Simulation summary

We ran DFT-LDA on a two-dimensional crystal of rhombohedral Zr2N2ClBr (space group #160) (3-layer slab) and found that its calculated band gap is 1.16 eV.
When ScInGa2O6 (space group R3) is calculated with DFT-LDA, the calculated band gap is 3.04 eV.
When the (010) facet of monoclinic ordered Hf0.5Zr0.5O2 (space group #7) (slab thickness = 15.1 Å) is calculated with DFT (PBEsol), the calculated band gap is 3.52 eV.
We ran HSEsol on the (11-20) facet of trigonal ScCuS2 (space group #156) (slab thickness = 5.6 Å) and found that its calculated band gap is 1.94 eV. When bulk ScCuS2 (P3m1) is measured, the band gap is 2.05 eV (powder, diffuse reflection spectroscopy).
We ran DFT (PBEsol) on the (110) facet of beta-Y2Si2O7 (slab thickness = 10.8 Å) and found that its calculated band gap is 4.15 eV.
When alpha-SnSe (space group Pnma) is calculated with HSE06@PBE, the calculated band gap is 0.98 eV. In the lab, it shows a band gap of 0.99 eV (orthorhombic (GeS-type, Pnma), single crystal, 20 K, x-polarised optical absorption).
When cubic KWO3 (space group #221) is calculated with LDA (VWN), the calculated band gap is 0.00 eV.
We ran DFT (r2SCAN) on the (110) facet of zinc-blende InBi (slab thickness = 9.7 Å) and found that its calculated band gap is 0.32 eV.
We ran DFT (r2SCAN) on monoclinic PdPtGeSi (space group #6) and found that its calculated band gap is 0.00 eV.
We ran DFT (PBE) on the (010) facet of orthorhombic Mg2CdO3 (space group #71) (slab thickness = 6.7 Å) and found that its calculated band gap is 1.90 eV.
We ran HSE06@PBE on a two-dimensional crystal of tetragonal GeS2 (space group #137) (2-layer slab) and found that its calculated band gap is 2.34 eV. When bulk GeS2 (amorphous, glass) is measured, the optical gap is 3.2 eV (approximate).
We ran optB86b-vdW on the (100) facet of orthorhombic HfO2 (space group #29) (slab thickness = 7.8 Å) (remark: doubtful: the cells may differ in a second way, such as a distortion that only some of them made, so their differences needn't come from the stated change) and found that its calculated band gap is 4.05 eV. Experiment gives bulk HfO2 (P21/c) a band gap of 5.9 eV.
We ran DFT-LDA on the (11-20) facet of rhombohedral ordered Mg0.2Zn0.8S (space group #160) (slab thickness = 7.6 Å) and found that its calculated band gap is 2.55 eV.
When MgZnO2 (space group R-3m) is calculated with DFT (PBE), the calculated band gap is 2.44 eV. Experiment gives Mg0.5Zn0.5O (alloy) a band gap of 4.5 eV (film).
When the (10-10) surface of L11 PtCu (space group R-3m) (3.9 Å film) is calculated with DFT (r2SCAN), the calculated band gap is 0.00 eV.
We ran GW (G₀W₀@PBE) on sylvite (KCl) and found that its calculated band gap is 8.07 eV. In experiments on it, the band gap is 8.5 eV (NaCl type).
When hexagonal TiTaAlC (space group #186) is calculated with DFT (r2SCAN), the calculated band gap is 0.00 eV.
We ran PW91 on the (001) facet of monoclinic Ti6GaAl5 (space group #12) (slab thickness = 5.9 Å) and found that its calculated band gap is 0.00 eV.
When tetragonal SrMgSe2 (space group #123) is calculated with HSE06@PBE, the calculated band gap is 1.76 eV.
When the (11-20) facet of trigonal ordered ZnS0.5Se0.5 (space group #156) (slab thickness = 3.9 Å) is calculated with DFT-LDA, the calculated band gap is 3.05 eV.
We ran PBE+D3 on orthorhombic Cd2HgSSe2 (space group #44) and found that its calculated band gap is 0.20 eV.
When the (11-20) facet of trigonal ordered Cd0.5Mg0.5Te (space group #156) (slab thickness = 7.0 Å) is calculated with DFT (r2SCAN), the calculated band gap is 2.56 eV.
We ran hybrid DFT (HSE06) on a two-dimensional crystal of rhombohedral GeSb2Te4 (space group #160) (1-layer) and found that its calculated band gap is 0.64 eV.
When zinc-blende InAs is calculated with SCAN, the calculated band gap is 0.00 eV. In experiments on it, the band gap is 0.36 eV (cubic, 300 K).
When HfZr3Se7S (space group C2) is calculated with DFT (r2SCAN), the calculated band gap is 0.51 eV.
When the (110) facet of rock-salt SrTe (space group #225) (slab thickness = 9.5 Å) is calculated with DFT (PBE), the calculated band gap is 1.82 eV. Experiment gives bulk SrTe (Fm-3m) a smallest direct gap of 3.6 eV (optical spectroscopy).
When wurtzite AlN (space group P63mc) is calculated with GW (G₀W₀@PBE), the calculated band gap is 5.94 eV. In experiments on AlN (P63mc), the band gap is 6.2 eV (adamantine, 300 K).
We ran PBE0@PBE on monoclinic MgSn2O3 (space group #11) and found that its calculated band gap is 2.53 eV.
We ran DFT (PBE) on SnSiO4 (space group Cmmm) and found that its calculated band gap is 1.79 eV.
We ran GW (G₀W₀@PBE) on calcite-type InBO3 and found that its calculated band gap is 4.94 eV. Experimentally, InBO3 (R-3c) has a band gap of 5.3 eV (calcite type, powder).
When a two-dimensional crystal of orthorhombic ZrNBr (space group #59) (2-layer slab) is calculated with GLLB-SC, the calculated band gap is 3.53 eV.
We ran DFT-LDA on a two-dimensional crystal of monoclinic TaWS2Se2 (space group #8) (1-layer) and found that its calculated band gap is 0.00 eV.